AlNaSe₂ (R3̄m) by CAM-B3LYP -> calculated smallest direct gap 5.772 eV
AgInTe₂ (silver indium ditelluride) (I4̄2d) by AM05 -> average volume per atom 34.1 A^3/atom [expt.: volume = 33.02 Å³/atom (diffraction)]
CoCu₂Se₄Si (I4̄2m) by SevenNet-l3i5 (machine-learned potential) -> shear modulus (VRH average) 21.33 GPa, VRH-averaged elastic modulus E 57.56 GPa, highest zone-center phonon frequency of the computed cell 364.0 1/cm, Poisson's ratio from the Hill-averaged bulk and shear moduli 0.349, polycrystalline P-wave velocity 4.208 km/s, transverse wave speed c_T in a polycrystalline solid 2.027 km/s
BeZn2SeTe2 (P63mc), on the lattice of BeZn2STe2 by MACE-MPA-0 (machine-learned potential) -> lowest optical phonon frequency at Γ (imaginary shown as negative) 23.32 1/cm
CaMgIn (I4/mmm) by HSE06 -> N(E) within ~0.2 eV of E_F 0.614 states/eV per atom
MoS₃ (molybdenum(VI) sulfide) (Imma) by r2SCAN -> average volume per atom 19.3 A^3/atom
C₂TaV₂ (R3̄m) by HSE06 -> lowest optical phonon frequency at Γ (imaginary shown as negative) 156.9 1/cm
LiPRuZr (F4̄3m) by SevenNet-0+D3(BJ) (machine-learned potential) -> average volume per atom 14.3 A^3/atom
Hg₂MgTe₃ (Imm2), at 2 GPa by HSE06 -> calculated bandgap energy 1.10 eV
CuGePSe (R3m) by HSE06 -> calculated bandgap energy 0.00 eV
C₃Nb₃Zr (R3m) by HSE06 -> ΔH_f -0.69 eV/atom
Hf₄N (Pm3̄m) by SCAN -> N(E) within ~0.2 eV of E_F 0.820 states/eV per atom
N₃Nb₂Zr (P4/nmm) by mBEEF -> average volume per atom 11.1 A^3/atom
Cd₃La₆Zn (Amm2) by r2SCAN+SOC -> average volume per atom 30.8 A^3/atom
Li5Ag (P-62m) by LDA -> average volume per atom 16.3 A^3/atom
rock salt lead monotelluride (Fm3̄m), +1.5% uniaxial strain along [110] by r2SCAN -> density ρ 7.923 g/cm³, average distance from each atom to its closest neighbor 3.266 Å, shortest bond length from Te to its first coordination sphere 3.266 Å, first-shell Te bond distance (max.) 3.278 Å, mean lateral strain ε_lat -0.453 % [expt.: unstrained PbTe (altaite, Fm-3m): density = 8.2 g/cm³]
wurtzite aluminium nitride, -0.8% biaxial strain in the (11-20) plane by PBEsol on HSE06 bands + spin-orbit coupling -> electron mobility (directional average, 300 K) 775.0 cm²/Vs, average electron mobility μ_e parallel to the strain plane at 300 K 705.2 cm²/Vs, electron mobility μ_e normal to the strain plane at 300 K 914.7 cm²/Vs, hole mobility μ_h at 300 K (averaged over directions) 73.39 cm²/Vs, ⟨μ_h⟩ in the strained plane (300 K) 94.14 cm²/Vs, hole mobility μ_h normal to the plane of strain at 300 K 31.89 cm²/Vs [expt.: unstrained AlN (P63mc): electron mobility = 425 cm²/(V s); unstrained AlN (wurtzite, P63mc): hole mobility = 14 cm²/(V s) (highest value)]
Ba₂FeInO₆ (Fm3̄m) by MACE-MPA-0 (machine-learned potential) (remark: not the ground state) -> polycrystalline P-wave velocity 5.400 km/s, transverse wave speed c_T in a polycrystalline solid 2.972 km/s, Debye temperature from elastic constants 408.1 K
Ba₂Br₂MgS₂ (I4/mmm) by PET-OMat-S+D3(BJ) (machine-learned potential) -> ΔH_f -2.16 eV/atom
rhombohedral zinc thioindate, +1.5% biaxial strain in the (0001) plane by rVV10 -> lowest optical phonon frequency at Γ (imaginary shown as negative) 31.96 1/cm
GaZn₂Zr (I4/mmm), on the lattice of ZrGaAl2 by LDA -> N(E) within ~0.2 eV of E_F 0.740 states/eV per atom, Fermi velocity averaged over the Fermi surface 4.535 10⁵ m/s
AuHf₃SnZr₃ (R3) by optB88-vdW (remark: doubtful: it includes the strain energy of another functional's geometry) -> ΔH_f -0.30 eV/atom
AgTi (Pmma), +1.2% biaxial strain in the (010) plane by HSE03 -> N(E) within ~0.2 eV of E_F 0.653 states/eV per atom, spin polarisation near the Fermi level -5.20 %, highest spin moment of any atom 1.278 μB, direction-averaged in-plane stress σ_ip (positive for tension) 2.180 GPa
RbLiI2 (Cmcm) by PBEsol -> average volume per atom 38.4 A^3/atom
Bi₂O₈SSb₄ (P1̄) by r2SCAN -> conduction-band effective mass 0.60 m0
Cr₃Nb (Immm), on the lattice of VCr3 by PBEsol -> N(E) within ~0.2 eV of E_F 0.577 states/eV per atom, Fermi velocity averaged over the Fermi surface 5.667 10⁵ m/s
GeSi₃ (I4̄2d) by HSE06 (remark: without LO-TO splitting) -> highest Γ-point phonon frequency 510 1/cm [expt.: Si0.75Ge0.25 (diamond-type random alloy, Fd-3m): highest zone-centre phonon = 502 cm⁻¹ (film, 300 K, Raman scattering)]
AuF₂ (gold(II) fluoride) (Cmce), -1% uniaxial strain along [001] by HSE06+D3(BJ) (remark: without LO-TO splitting) -> highest Γ-point phonon frequency 511 1/cm
Cu₃Pt₂Sr (P6/mmm), on the lattice of SrPt2Au3 by BEEF-vdW (remark: without LO-TO splitting) -> highest Γ-point phonon frequency 131 1/cm
Hg₄Se₂Te₃Zn (I4̄m2) by HSE06 -> ΔH_f -0.35 eV/atom
Cd₇S₅Te₂ (R3m) by Stillinger-Weber (force field) -> average volume per atom 27.2 A^3/atom
NbNiCuAl (P-6m2) by HSE06 -> N(E) within ~0.2 eV of E_F 0.308 states/eV per atom